HISS gives the (11-20) surface of Ir2CoPt (space group R3m) (6.7 Å film) a net spin moment of 0.95 μB per atom. rev-vdW-DF2 predicts that Bi4Te4SO (space group P2/m) has an atomic volume of 29.6 Å³ per atom. DFT (PBEsol) predicts that Ca substituting for Ga in L12 Fe3Ga (space group Pm-3m) (1 in 8) has a lattice parameter a of 3.632 Å, an average distance from the dopant site to its 12 nearest neighbors of 2.667 Å and a volume change per atom of 2.824 %. DFT (PBEsol) gives the (110) surface of ZrTa3Ga2 (space group Fmm2) (6.7 Å film) a work function of 4.08 eV. rVV10 gives Ga₃Ni₁₂V (space group No. 123) a density of states N(E) averaged over approximately EF ± 0.4 eV of 0.857 states/eV per atom, a degree of spin polarisation around EF of -14.37 % and a highest spin moment of any atom of 0.266 Bohr magnetons. r2SCAN meta-GGA gives Zr-site Nb in AlC₂Ta₂Zr (space group No. 194) (1 in 8) a density of states N(E) averaged over approximately EF ± 0.4 eV of 0.274 states/eV per atom. DFT-LDA predicts that Zr5AlC2 (space group P-6m2) has a density of states N(E) averaged over approximately EF ± 0.4 eV of 0.616 states/eV per atom. r2SCAN meta-GGA predicts that Pt substituting for Si in Ta2Si (space group I4/mcm) (1 in 8) has a substitution energy of 0.39 eV. HSE06 hybrid DFT predicts that a Mo₂TaW(010) slab (space group No. 44) (4.5 Å film) (remark: doubtful: it includes the strain energy of another functional's geometry) has a γ_surf of 3.27 J m⁻². DFT-LDA predicts that the (10-11) surface of D019 Ti3Sn (space group P63/mmc) (10.3 Å film) (remark: doubtful: it includes the strain energy of another functional's geometry) has a γ_surf of 2.22 J m⁻². r2SCAN+SOC predicts that CaHfIr (space group No. 129) has a density of states N(E) averaged over approximately EF ± 0.2 eV of 1.062 states/eV per atom. HSE06 hybrid DFT gives a neutral Fe interstitial in Cr₂FeKO₈ (space group No. 12) (36-atom cell) (remark: not the ground state) a calculated energy separation between the highest filled and lowest empty states of 0.665 eV, a total spin magnetic moment of the cell of 19 Bohr magnetons and a highest spin moment of any atom of 4.120 Bohr magnetons. MACE-MPA-0 (machine-learned potential) gives Ag₅Au₃Ti₆ (space group No. 38) a bulk modulus B of 126 GPa. Experiment gives Cu0.8Au0.2 (alloy) a mean surface energy of 1.16 J/m² (1123 K). HSE06 hybrid DFT predicts that the (110) surface of AuCu4 (space group I4/mmm) (7.7 Å film) (remark: doubtful: it includes the strain energy of another functional's geometry) has a γ_surf of 1.23 J m⁻². optB86b-vdW gives Br₂CsF₂Rb (space group No. 63) (remark: doubtful: it includes the strain energy of another functional's geometry) an energy relative to the composition-weighted average of RbBrF and CsBrF in their I4/mmm forms of 7.580 meV per atom. DFT (PBEsol) gives a (001) film of YS (about 11 Å thick, with Mn for the outermost Y) a calculated energy band gap of 0.00 eV. PET-OMat-S (machine-learned potential) predicts that AgCu₂Ru (space group No. 156) (remark: without LO-TO splitting) has a maximum zone-center phonon frequency (no LO-TO splitting) of 234 cm-1. DFT (PBEsol) predicts that the (10-10) surface of CoPt (space group P-3m1) (6.9 Å film) (remark: doubtful: the cells may differ in a second way, such as a distortion that only some of them made, so their differences needn't come from the stated change) has a γ_surf of 2.07 J m⁻². DFT (PBEsol) predicts that a (001)-oriented film of Al₃Fe₄ (about 10 Å thick ({100} on the underlying cubic axes)) has a net spin moment of 1.11 μB per atom. PBEsol+DMFT gives Ni-site Ir in wolframite-type MoNiO₄ (1 in 4) (remark: not the ground state) a largest persistent d-electron local moment in the paramagnet of 1.811 Bohr magnetons and a maximum equal-time d-shell moment of 1.874 Bohr magnetons. HSE06 hybrid DFT predicts that neutral antisite Y on the Pd sublattice (site 3 of 4) in Nb₂Pd₉Y (space group No. 139) (24-atom cell) has a density of states N(E) averaged over approximately EF ± 0.4 eV of 0.364 states/eV per atom. In experiments on O8Sr3V2 (R-3m), the volume is 14.10 Å³/atom (diffraction). PET-OMat-S (machine-learned potential) predicts that O₈Sr₃V₂ (space group No. 5) has an atomic volume of 14.7 Å³ per atom. HSE06 hybrid DFT predicts that an AgScZn₂(110) slab (space group No. 216) (4.5 Å film) has a work function of 3.97 eV. r2SCAN meta-GGA gives BaHfAs2 (space group C2/m) an atomic volume of 26.6 Å³ per atom. DFT (PBEsol) predicts that a BiMg₆Sn₅(001) slab (space group No. 71) (14.5 Å film) has a γ_surf of 0.58 J m⁻². DFT (PBEsol) predicts that Ti-site Cd (site 2 of 2) in Al₃Ti (space group No. 139) (25% Cd) has a density of states N(E) averaged over approximately EF ± 0.4 eV of 0.477 states/eV per atom. vdW-DF2 gives Mn-site Os (8-fold site) in Mn₂Se₃V (space group No. 6) (1 in 8) (remark: doubtful: the moment doesn't fit the electron count, so bands are partly filled on this k-mesh) a total spin magnetic moment of the cell of 2.561 Bohr magnetons and a highest spin moment of any atom of 3.334 Bohr magnetons. HISS gives a (001) film of Sr2SbBr (about 10 Å thick ({100} on the underlying cubic axes), with P for the outermost Sb) an E_vac − E_CBM of 1.95 eV. HSE06 hybrid DFT predicts that neutral antisite Co on the Cu sublattice in CoCuO₃ (space group No. 148) (40-atom cell, from the pure elements) (remark: doubtful: it includes the strain energy of another functional's geometry) has an E_f of -11.63 eV. r2SCAN+rVV10 gives a 2D form of CaI₃Tl (space group No. 11) (2 layers) a mh* (harmonic average over directions) of 1.351 m_0. BEEF-vdW gives Co-site Pt in CoU (space group No. 199) (1 in 16) a substitution energy of -0.37 eV. HSE06 hybrid DFT predicts that a 2D form of Br₆MnV₂ (space group No. 12) (1 layer) (remark: not the ground state) has an E_vac − E_CBM of 2.89 eV.